Simulation summary

platinum(II) sulfide (PtS) in No. 84 | r2SCAN+D4 | formation energy: -0.5 eV/atom; vs observed: PtS (cooperite, P42/mmc): formation enthalpy = -81.6 kJ/mol
gamma-glycine (C$_{2}$H$_{5}$O$_{2}$N) | vdW-DF2 | formation energy: -0.5 eV/atom; vs observed: formation enthalpy = -528.6 kJ/mol (298.15 K, Active Thermochemical Tables evaluation)
KHgF$_{3}$ in No. 221 | r²SCAN | formation energy: -2.1 eV/atom
Heusler Pd$_{2}$TiAl | r²SCAN | formation energy: -0.8 eV/atom
La4Al in I4/m | r²SCAN | formation energy: -0.2 eV/atom
BaIrN in P42/mmc | r2SCAN+D3 | formation energy: -0.7 eV/atom
TaNbO$_{2}$Cl$_{4}$ in No. 5 | r2SCAN+rVV10 | formation energy: -2.1 eV/atom
tantalum trisulfide (TaS$_{3}$) in No. 11 | r2SCAN+rVV10 | formation energy: -1.0 eV/atom
Ta2SeS3 in P-3m1 | r²SCAN | formation energy: -1.1 eV/atom
TlAcSe2 in R-3m | r²SCAN | formation energy: -1.7 eV/atom
BaTbFe$_{2}$O$_{5}$ in No. 51 | r²SCAN | formation energy: -2.6 eV/atom
LiCuHfS$_{3}$ in No. 36 | r²SCAN | formation energy: -1.3 eV/atom